[GFN1-xTB (tight binding)] hexagonal Mo₃ReS₈ (#187), -2.4% biaxial strain in the (0001) plane (remark: doubtful: it relaxed to a cell whose proportions differ from the given one's by over 8%): cell volume per atom = 17 A^3/atom
[PET-MAD-S 1.6 (machine-learned potential)] tetragonal Zn₂BVAs₄ (#82): cell volume per atom = 20 A^3/atom
[MACE-MPA-0 (machine-learned potential)] IrPt (R-3m): cell volume per atom = 15 A^3/atom
[DFT (PBEsol)] rhombohedral Ga₃Al₂Sb₃Bi₂ (#160), -2% biaxial strain in the (0001) plane: cell volume per atom = 29 A^3/atom
[rev-vdW-DF2] rhombohedral GST124 (GeSb₂Te₄) (#160), +1.5% uniaxial strain along [1-100]: cell volume per atom = 31 A^3/atom
[DFT (PBEsol)] Hg2AsI (P3m1): cell volume per atom = 29 A^3/atom
[MACE-MPA-0+D3(BJ) (machine-learned potential)] orthorhombic ordered Mg₀.₂₅Cd₀.₂₅Zn₀.₅O (#38), -0.75% uniaxial strain along [010]: cell volume per atom = 14 A^3/atom
[RPBE] cubic RuCuAl (#216): cell volume per atom = 16 A^3/atom
[DFT (PBE)] wurtzite aluminum nitride, +1% biaxial strain in the (0001) plane: cell volume per atom = 11 A^3/atom; vs expt.: unstrained AlN (P63mc): volume = 10.43 Å³/atom (diffraction)
[PET-MAD-S 1.6 (machine-learned potential)] cotunnite HfO2 (Pnma), -0.75% biaxial strain in the (100) plane: cell volume per atom = 10 A^3/atom; vs expt.: unstrained HfO2 (P21/c): volume = 11.53 Å³/atom (diffraction)
[DFT (r2SCAN)] monoclinic Mn₂FeNi (#10), +0.8% biaxial strain in the (001) plane (remark: doubtful): cell volume per atom = 13 A^3/atom
[DFT (PBE)] MgCdSTe (R3m), +1% biaxial strain in the (11-20) plane: cell volume per atom = 30 A^3/atom